## Al3GaAs4 [P-43m]
DFT (LDA) results
theoretical direct band gap: 1.134 eV
lab value: Ga0.25Al0.75As (alloy, F-43m): smallest direct gap = 2.42 eV (300 K, Schottky barrier photoresponse)

## BN [F-43m], at 4 GPa
DFT-PBEsol results
mean κ_lat (T = 300 K): 941.9 W/m-K
isotropic average of the lattice thermal conductivity tensor at 300 K in the absence of isotopic disorder: 1971 W/m-K
lab value: BN (F-43m) at ambient pressure: thermal conductivity = 760 W/(m K) (300 K)

## Al3AsSb2 [I-4m2]
PET-OMat-S (machine-learned potential) results
modulus of rigidity (Hill average): 31.52 GPa
E_VRH: 79.08 GPa
elastic stiffness constant C11: 101.8 GPa
elastic stiffness constant C12: 20.88 GPa
elastic stiffness constant C13: 38.81 GPa
elastic stiffness constant C33: 82.24 GPa

## hexagonal lanthana [P-3m1], ε_[0001] = -3.6%, uniaxial
PBE0@PBE results
theoretical direct band gap: 6.554 eV
lab value: La2O3 (C-form, Ia-3): optical gap = 5.6 eV (film, onset of strong absorption, UV absorption edge)

## rock-salt tantalum carbide [Fm-3m], -1.6% (001) biaxial strain
DFT-r2SCAN results
lowest q = 0 optical phonon frequency ν_opt (minus sign if imaginary): 511.0 cm-1

## hexagonal ReB2 [P63/mmc]
vdW-DF-C09 results
remark: doubtful: it includes the strain energy of another functional's geometry
ΔHf: -0.49 eV atom⁻¹

## SnTiMg2O6 [R3]
B3LYP results
theoretical energy band gap: 5.08 eV

## rutile GeO2 [P42/mnm]
DFT-PBEsol results
modulus of rigidity (Hill average): 133.5 GPa
E_VRH: 335.7 GPa
elastic stiffness constant C11: 296.2 GPa
elastic stiffness constant C12: 171.8 GPa
elastic stiffness constant C13: 166.8 GPa
lab value: shear modulus = 150.8 GPa (rutile structure, 298 K, isotropic average), Young's modulus = 378 GPa (tetragonal), C11 = 337.2 GPa (rutile structure, 298 K), C12 = 188.2 GPa (rutile structure, 298 K), C13 = 187.4 GPa (rutile structure, 298 K)

## hexagonal close-packed technetium
PET-OMAD-S (machine-learned potential) results
remark: without LO-TO splitting
top zone-centre optical mode: 192 cm-1

## L10 ZnPt
DFT-PBEsol results
ρλ figure of merit for basal-plane transport: 12.84 10⁻¹⁶ Ω m²
ρλ figure of merit for c-axis transport: 7.874 10⁻¹⁶ Ω m²

## InScN2 [P4/mmm], -2% (001) biaxial strain
PET-OMat-S (machine-learned potential) results
remark: doubtful
mean κ_lat (T = 300 K): 14.32 W/m-K
in-plane (⊥ c) lattice thermal conductivity at 300 K: 16.86 W/m-K
c-axis lattice thermal conductivity at 300 K: 9.248 W/m-K
isotropic average of the lattice thermal conductivity tensor at 300 K in the absence of isotopic disorder: 14.34 W/m-K

## β-NiZn [Pm-3m]
DFT-PBEsol results
mean atomic volume: 11.5 Å^3/atom
lab value: volume = 12.30 Å³/atom (diffraction)